Calculated properties

hexagonal MoSi2, nickel substitutional on silicon, 1 out of 18
functional: PBEsol
calculated HOMO-LUMO energy gap ΔEHL: 0.000 eV

Pt5Co4 (I4/mmm), iron substitutional on platinum (next to 8 Co and 4 Pt), 1 out of 15
functional: MACE-MPA-0 (machine-learned potential)
energy of substitution: -0.45 eV

Au2GeSb (R-3m)
functional: r2SCAN+SOC
remark: doubtful: it includes the strain energy of another functional's geometry
heat of formation: 0.07 eV/atom

Al4In8P6Sb3As3 (Cm)
functional: r2SCAN
ρ: 4.669 g cm⁻³
avg. NN distance rNN: 2.514 angstrom
a: 42.10 angstrom
cell parameter along the b axis: 4.230 angstrom
cell length c: 7.308 angstrom
lattice parameter β (conventional cell): 99.92 deg

SnGe13 (Imm2), neutral germanium vacancy (site 1 of 7), supercell size: 28 atoms
functional: GFN1-xTB (tight binding)
D(E) averaged from about 0.4 eV below to about 0.4 eV above EF: 0.259 states/eV per atom

CoSi (Pnma), (100) slab, 10.6 Å slab
functional: PBEsol+SOC
D(E) averaged from about 0.2 eV below to about 0.2 eV above EF: 0.732 states/eV per atom
highest spin moment of any atom: 0.777 Bohr magnetons
largest orbital moment magnitude on any atom: 0.030 Bohr magnetons

Sn2GeSi (P-6m2)
functional: HSE06
D(E) averaged from about 0.4 eV below to about 0.4 eV above EF: 0.020 states/eV per atom

CoPtSi (F-43m), neutral Si-on-Pt antisite, 24-atom cell, from the pure elements
functional: MS-B86bl
defect formation energy: 1.60 eV

K2BC3N3 (Fdd2), Se substituting for N (4-fold site), 1 in 12
functional: HSE06
calculated largest Eg near the Fermi energy: 2.296 eV
calculated HOMO-LUMO energy gap ΔEHL: 2.296 eV
net magnetic moment of the simulation cell (spin only): 1 Bohr magnetons
highest spin moment of any atom: 0.329 Bohr magnetons

Zn2MgS3 (P31m), arsenic substitutional on sulfur (next to 4 Zn), 1 out of 18
functional: MACE-MPA-0 (machine-learned potential)
energy of substitution: 2.05 eV

Bi2Te2S (C2/m)
functional: r2SCAN+D3(BJ)
calculated energy band gap: 0.59 eV
expt.: Bi2Te2S (R-3m): band gap 0.22 eV (polycrystal, from the Seebeck coefficient against temperature)

TaPdNiTe3, neutral Te vacancy (next to 3 Pd and 1 Ta) in a sheet, 36-atom cell
functional: r2SCAN
D(E) averaged from about 0.4 eV below to about 0.4 eV above EF: 0.379 states/eV per atom